[PBEsol] 14H-carborundum in P3m1, P = 5 GPa: atomic volume = 10 Å3/atom; vs experiment: SiC (P3m1) at ambient pressure: volume 10.35 Å³/atom (diffraction)
[PW91] stannous selenide (SnSe), two-dimensional crystal: hole conductivity effective mass (directional harmonic mean) = 0.142 m_0